According to MEAM (force field), monoclinic CuZr (Cm) ([001] axis strained uniaxially by -3%) has a volume of 17 Å3/atom.

According to HSE06, rhombohedral In5GaAlP7 (R3m) has a theoretical Eg^dir of 1.474 eV.

According to PBEsol+DMFT, tetragonal CaMn2P2 (I4/mmm) ((001) biaxial strain, ε = -1%) has a theoretical energy band gap of 0.0 eV.

According to PBEsol, monoclinic Cu2CdSiS2Se2 (C2) (under +2.25% shear between [100] and [010]) has a theoretical energy band gap of 0.7 eV.

According to MS-PBEl, hexagonal CaAs (P-62m) (remark: doubtful: the gap is so narrow that the bands may be crossed or inverted) has a theoretical energy band gap of 0.1 eV.

According to rVV10, triclinic C6H4F8N2O6 (P-1) (at 1 GPa) (remark: doubtful) has a hole effective mass (harmonic mean over directions) of 5.825 m0.

At the r2SCAN level, cubic Ba2CeSnO6 (Fm-3m) shows a theoretical energy band gap of 2.6 eV.

At the HSE06 level, trigonal Sn3Sb2Se6 (P-31m) (under +2.25% shear between [11-20] and [0001]) shows a theoretical energy band gap of 0.0 eV.

According to LDA, trigonal HfW2S8 (P-3m1) (remark: doubtful) has an average electron effective mass of 0.80 m0.

At the r2SCAN+D3(BJ) level, orthorhombic Co2S (Cmcm) (at 8 GPa) shows a theoretical energy band gap of 0.0 eV.

At the r2SCAN level, rhombohedral GaB4AsSb4 (R3m) shows a crystal density of 5.876 g cm⁻³, a ⟨dNN⟩ of 2.251 Å, an a-axis lattice constant of 3.770 Å, a unit-cell edge length c of 46.49 Å and a mean distance d_avg of the 4 nearest atoms from the B site of 2.284 Å.

In the lab, Sr2LuRuO6 (P21/c) shows an ordered moment of 2.1 μB (for Ru, by neutron diffraction). At the MVS level, tetragonal Sr2LuRuO6 (P4/mmm) (remark: not the ground state) shows a density of states within about 0.2 eV of the Fermi energy of 0.199 states/eV per atom and a max. atomic spin moment ms of 2.136 Bohr magnetons.

According to HSE06, monoclinic In4SiO8 (C2/m) (at 4 GPa) has a theoretical Eg^dir of 3.143 eV.

According to PBEsol, Cu2CaGeTe4 (C2) has a crystal density of 5.200 g cm⁻³ and a ⟨dNN⟩ of 2.633 Å.

According to r2SCAN, orthorhombic Ga2BiSbO8 (Immm) has a volume of 11 Å3/atom.

According to r2SCAN, trigonal CsMnOsO6 (P-31m) has an E_f of -1.4 eV atom⁻¹.

At the PBEsol level, trigonal SrNi2O6 (P-31m) shows a lowest zone-center optical phonon frequency (negative if imaginary) of 90.46 cm-1.

According to r2SCAN, orthorhombic cadmium aluminate (Imma) ((001) biaxial strain, ε = +1.5%) has an average electron effective mass of 0.31 m0.

At the SCAN level, Hf3TiO8 (P-4m2) (remark: doubtful: it includes the strain energy of another functional's geometry) shows an E_f of -3.7 eV atom⁻¹.

At the HSE06 level, tetragonal PbAl2SnO6 (P4/mmm) (using the BaAl2SnO6 cell parameters) (remark: doubtful: the average over energy may be far from the value at the Fermi level itself, and can even change the other way) shows a density of states within about 0.2 eV of the Fermi energy of 0.080 states/eV per atom.

According to r2SCAN, orthorhombic Sr2Al2O5 (Immm) has an E_f of -2.9 eV atom⁻¹.

At the PBEsol level, tetragonal ordered PbCdSe0.5Te1.5 (I4/mmm) (using the Sn2Cd2SeTe3 cell parameters) shows a density of states within about 0.2 eV of the Fermi energy of 0.257 states/eV per atom.

At the PBEsol level, monoclinic CuBi2O6 (C2) shows a density of states within about 0.2 eV of the Fermi energy of 0.313 states/eV per atom, a spin polarization near EF of 39.20 % and a max. atomic spin moment ms of 0.447 Bohr magnetons.

According to PBEsol, monoclinic ordered Cd0.25Hg0.25Zn0.5S (Pm) (using the CdHgZn2Se4 cell parameters) has a ⟨dNN⟩ of 2.469 Å and a mean distance d_avg of the 4 nearest atoms from the S site of 2.546 Å.

At the vdW-DF3-opt2 level, cubic AuIF6 (Fm-3m) shows an E_f of -1.2 eV atom⁻¹.

At the PBEsol level, RuPd3Co2 (P3m1) shows a volume of 13 Å3/atom.

At the MACE-MPA-0 (machine-learned potential) level, tetragonal Nb5Ir4Pd (P4/mmm) ([001] axis strained uniaxially by +2%) shows a volume of 16 Å3/atom.

At the RPA@PBEsol level, rhombohedral VAu (R-3m) (remark: doubtful: it includes the strain energy of another functional's geometry) shows a relative energy vs. the P21/m polymorph of 143.4 meV atom⁻¹.

At the r2SCAN level, monoclinic Pb3GeO8 (P2) shows an a-axis lattice constant of 4.859 Å, a lattice parameter b of 5.847 Å, a unit-cell edge length c of 5.311 Å, a crystal density of 9.058 g cm⁻³, a ⟨dNN⟩ of 2.000 Å and a cell angle beta (conventional cell) of 92.63 °.

According to PBEsol, CoPd4In3 (P2/m) (+1.6% biaxial strain in the (001) plane) has a density of states within about 0.4 eV of the Fermi energy of 0.627 states/eV per atom, a max. atomic spin moment ms of 1.201 Bohr magnetons, a strain-induced change in total energy of 3.097 meV atom⁻¹ and an average of the two in-plane principal stresses (tension taken as positive) of 1.964 GPa.

Measurements on Os2B3 (P63/mmc) find a density of 14.48 g/cm³ (hexagonal, theoretical density from lattice) and a = 2.915, c = 12.921 Å (neutron powder diffraction). According to r2SCAN, Os2B3 (P63/mmc) has a crystal density of 14.35 g cm⁻³, a ⟨dNN⟩ of 2.067 Å, an a-axis lattice constant of 2.927 Å, a unit-cell edge length c of 12.88 Å and a mean distance d_avg of the 7 nearest atoms from the Os site of 2.202 Å.

According to LDA, tetragonal HfPd2In (P4/mmm) ([100] axis strained uniaxially by -0.75%) has a volume of 17 Å3/atom.